Simulation summary

Ni3PtO [Pm-3m] / HSE06 / size of the largest magnetic moment inside any nickel atomic sphere: 1.16 μB / size of the largest magnetic moment inside any platinum atomic sphere: 0.12 μB
Fe2PdBr8 (iron palladium bromide) [C2/m, no. 12] / HSE06 / size of the largest magnetic moment inside any iron atomic sphere: 3.88 μB / size of the largest magnetic moment inside any bromine atomic sphere: 0.18 μB
Cs2AgNiCl6 (cesium silver nickel chloride) [I4/mmm, no. 139] / HSE06 / size of the largest magnetic moment inside any nickel atomic sphere: 1.60 μB / size of the largest magnetic moment inside any silver atomic sphere: 0.32 μB
Li6V2O7 (lithium vanadium oxide) [P-1, no. 2] / HSE06 / size of the largest magnetic moment inside any vanadium atomic sphere: 0.75 μB
CuSeO3 [P21/c] / HSE06 / size of the largest magnetic moment inside any copper atomic sphere: 0.75 μB [measured: CuSeO3 (monoclinic, P21/c): ordered moment 0.73 μB (for Cu, 1.5 K, neutron diffraction)]
Fe2MgMn2O16P4 [Pm, no. 6] / HSE06 / size of the largest magnetic moment inside any manganese atomic sphere: 4.06 μB / size of the largest magnetic moment inside any iron atomic sphere: 4.01 μB
CoGaAlO4 [P4122] / HSE06 / size of the largest magnetic moment inside any cobalt atomic sphere: 2.61 μB
CuZnF4 (copper zinc fluoride) [Cmmm, no. 65] / HSE06 / size of the largest magnetic moment inside any copper atomic sphere: 0.84 μB
Sr2Mn2CmO7 [I4mm, no. 107] / HSE06 / magnitude of the largest Cm magnetic moment within an atomic sphere: 6.38 μB / size of the largest magnetic moment inside any manganese atomic sphere: 3.11 μB
KNi2O4 (potassium nickel oxide) [P-1, no. 2] / HSE06 / size of the largest magnetic moment inside any nickel atomic sphere: 0.86 μB / size of the largest magnetic moment inside any oxygen atomic sphere: 0.12 μB
Cr3O4 [I41/amd] / HSE06 / size of the largest magnetic moment inside any chromium atomic sphere: 3.05 μB
BiMn2O5 [Pbam] / HSE06 / size of the largest magnetic moment inside any manganese atomic sphere: 3.30 μB
F8MnSb2 [C2/m, no. 12] / HSE06 / size of the largest magnetic moment inside any manganese atomic sphere: 4.27 μB
Mg2MnF6 (magnesium manganese fluoride) [P-31m, no. 162] / HSE06 / size of the largest magnetic moment inside any manganese atomic sphere: 4.33 μB
6H-IrO3Sr / HSE06 / size of the largest magnetic moment inside any iridium atomic sphere: 0.59 μB / size of the largest magnetic moment inside any oxygen atomic sphere: 0.20 μB
CaFeF5 (calcium iron fluoride) [P21/c, no. 14] / HSE06 / size of the largest magnetic moment inside any iron atomic sphere: 4.07 μB / size of the largest magnetic moment inside any fluorine atomic sphere: 0.12 μB
Cs4LiCa3Br12 (cesium lithium calcium bromide) [Im-3m, no. 229] / HSE06 / size of the largest magnetic moment inside any bromine atomic sphere: 0.11 μB
O6Si2SrV [C2/c, no. 15] / HSE06 / size of the largest magnetic moment inside any vanadium atomic sphere: 2.27 μB
LiO7P2V [P21, no. 4] / HSE06 / size of the largest magnetic moment inside any vanadium atomic sphere: 1.55 μB
Cs3WH7 (cesium tungsten hydride) [Fmm2, no. 42] / HSE06 / size of the largest magnetic moment inside any tungsten atomic sphere: 0.58 μB
Mn3O14P4Sr [P21/c, no. 14] / HSE06 / size of the largest magnetic moment inside any manganese atomic sphere: 4.29 μB
Ba2BiMnO6 (barium bismuth manganese oxide) [Fm-3m, no. 225] / HSE06 / size of the largest magnetic moment inside any manganese atomic sphere: 3.16 μB
Cs3PbCo2F9 (cesium lead cobalt fluoride) [P-3m1, no. 164] / HSE06 / size of the largest magnetic moment inside any cobalt atomic sphere: 2.66 μB
CsK2WF6 (cesium potassium tungsten fluoride) [P21/c, no. 14] / HSE06 / size of the largest magnetic moment inside any tungsten atomic sphere: 1.50 μB